Calculated properties

In experiments on SnO (P4/nmm), the band gap is 0.7 eV. SnO (space group Pmn2$_{1}$, no. 31) was studied in DD-r2SCANH, where its calculated band gap equals 2.40 eV.